With PBE, we obtain for chromium diantimonide in #43 ((010) in-plane biaxial strain of +3%) a volume of 24 Å³/atom. In the lab, unstrained CrSb2 (Pnnm) shows a volume of 22.59 Å³/atom (diffraction).

With MACE-MPA-0 (machine-learned potential), we obtain for RuPd2NiGe2 (ruthenium palladium nickel germanide) in #115 a volume of 15 Å³/atom.

With PBE+D3(BJ)+SOC, we obtain for SiC3 in #187 a volume of 12 Å³/atom.

Calculations on KNi2Se2 (potassium nickel selenide) in #139 ((001) in-plane biaxial strain of +0.8%) with PET-OMat-S (machine-learned potential) yield a volume of 20 Å³/atom. As measured, unstrained KNi2Se2 (I4/mmm) has a volume of 20.49 Å³/atom (diffraction).

Calculations on ZrCoBi in F-43m with SevenNet-0 (machine-learned potential) yield a volume of 20 Å³/atom.

With PBE, we obtain for InGaAsSb in #25 a volume of 30 Å³/atom.

Calculations on LaRu2Cd2B in P4/mmm (+4.5% biaxial strain in the (001) plane) with r2SCAN yield a volume of 19 Å³/atom.

Calculations on In5AlN4As2 in #8 with PBEsol yield a volume of 18 Å³/atom.

Calculations on tetragonal Nb5Ge3 ((110) in-plane biaxial strain of -3%) with PBE yield a volume of 16 Å³/atom.

With r2SCAN, we obtain for NiAs-type PtSn in #194 a volume of 20 Å³/atom. In the lab, it shows a volume of 19.81 Å³/atom (diffraction).

With PBEsol, we obtain for Sb6C5Se5 in Cm a volume of 22 Å³/atom.

With PET-OMat-S (machine-learned potential), we obtain for Pt2InAs (platinum indium arsenide) in #31 a volume of 18 Å³/atom.

With revPBE, we obtain for Pb2ZrGeO6 in #38 ((100) in-plane biaxial strain of -2.4%) a volume of 14 Å³/atom.

With GFN1-xTB (tight binding), we obtain for AgCl in P63mc a volume of 28 Å³/atom. In the lab, AgCl (Fm-3m) shows a volume of 21.33 Å³/atom (diffraction).

With PET-MAD-S 1.6+D3(BJ) (machine-learned potential), we obtain for cadmium(II) telluride in #180 a volume of 31 Å³/atom. As measured, CdTe (F-43m) has a volume of 34.01 Å³/atom (diffraction).

Calculations on FePt3 in P4/mmm (+2.25% biaxial strain in the (001) plane) with PBEsol yield a volume of 15 Å³/atom. Measurements on unstrained FePt3 (Pm-3m) find a volume of 14.42 Å³/atom (diffraction).